Compound  Symmetry  Case  Theory  Remark  Result  experiment
carbon tetrafluoride phase II  -  under an applied pressure of 4 GPa  LDA  -  atomic volume 9.5 Å³/atom  CF4 (C2/c) at ambient pressure: volume 13.28 Å³/atom (diffraction)
CdGa2S2Se2  P1, #1  in the MnGa2S2Se2 lattice  GW (G0W0 from r2SCAN)  -  calculated Eg^dir 3.143 eV  -
Cd2Zn3Se3Te2  R3m, #160  under an applied pressure of 2 GPa  r2SCANh  -  calculated Eg^dir 0.958 eV  -
LiH3N3C3Se3Cl  R3m, #160  -  LDA  -  formation enthalpy -0.20 eV/atom  -
LiF2H  R-3m, #166  biaxial ε∥ = +4.5%, (11-20) plane  PET-OMAD-S (machine-learned potential)  -  strain energy per atom 14.35 meV per atom; direction-averaged in-plane stress σip (positive for tension) 5.666 GPa  -
BaSrTiRuO6  F-43m, #216  +3% axial strain in the [111] direction  r2SCAN+D3(BJ)  -  atomic volume 12.5 Å³/atom  -
Mo3InO9  P6mm, #183  +2.4% axial strain in the [0001] direction  r2SCAN  -  cell parameter a 7.259 Å; lattice constant c 4.148 Å; ρ_calc 4.797 g cm⁻³; average distance from each atom to its closest neighbor 1.884 Å; minimum distance from Mo to its nearest neighbors 1.706 Å; longest Mo–X distance (X = first-shell neighbor) 1.924 Å  -
BaNiBiO6  P312, #149  -  PBEsol  -  magnetic moment 0.11 μB per atom  -
double perovskite Sr2AlTaO6  Fm-3m  +1.5% biaxial strain in the (110) plane  PET-OMAD-S (machine-learned potential)  -  strain energy per atom 5.730 meV per atom; direction-averaged in-plane stress σip (positive for tension) 5.091 GPa  -
Mn8O  Fm-3m, #225  -  PBEsol  doubtful  bulk modulus B 230 GPa  -
W2VS4Se2  P3m1, #156  FM  rev-vdW-DF2  -  cell parameter a 3.207 Å; lattice constant c 19.32 Å; ρ_calc 6.802 g cm⁻³; average distance from each atom to its closest neighbor 2.438 Å  -
germanium diselenide  I-42d, #122  biaxial ε∥ = +1.6%, (001) plane  HSE06  -  calculated Eg^dir 2.818 eV; mh* (harmonic average over directions) 0.533 m0; strain energy per atom 0.722 meV per atom; direction-averaged in-plane stress σip (positive for tension) 0.254 GPa  unstrained GeSe2 (P21/c): band gap 2.5 eV (crystalline)
CaLaN  P4/nmm  on the lattice of BaLaN  SG4  -  DOS within ~0.2 eV of EF 0.542 states/eV per atom  -
Ag2FeCuP2O8  P-4  -  r2SCAN  -  lowest zone-center optical phonon frequency (negative if imaginary) 52.50 cm-1  -
Ti2NbCu6Al3  P4/mmm, #123  biaxial ε∥ = -1%, (001) plane  PET-OMat-S (machine-learned potential)  -  atomic volume 13.8 Å³/atom  -
α-boron oxide  -  -  r2SCAN  -  atomic volume 9.1 Å³/atom  volume 9.05 Å³/atom (diffraction)